DFT results

With DFT (PBEsol), we obtain for cubic double perovskite NbYBa$_{2}$O$_{6}$ (+5.4% shear strain between [110] and [001]) (remark: doubtful; without LO-TO splitting) a highest zone-center phonon frequency of 804 cm-1. Measurements on unstrained NbYBa2O6 (Fm-3m) find a highest zone-centre phonon of 806 cm⁻¹ (powder, Raman).